PET-OMat-S+D3(BJ) (machine-learned potential) predicts that B1 N1 in F-43m, cubic (-1.5% uniaxial strain along [111], other dimensions held) has a strain-induced change in total energy of 4.329 meV/atom and an axial stress under uniaxial loading (tensile positive) of -15.48 GPa.

DFT (PBEsol) gives Ag5 Sr1 in P6/mmm, hexagonal an average volume per atom of 20.9 Å^3/atom. Experiment gives it a volume of 21.29 Å³/atom (diffraction).

PET-MAD-S 1.6+D3(BJ) (machine-learned potential) gives Ac1 F6 Ga1 in R-3m, rhombohedral (at 8 GPa) an average volume per atom of 11.8 Å^3/atom.

hybrid DFT (HSE06) predicts that Li1 O1 in P-62m, hexagonal has a calculated VBM–CBM gap of 4.14 eV. Experiment gives Li1 O1 (P63/mmc) an optical gap of 3.0 eV (powder, 295 K, UV/Vis diffuse reflectance).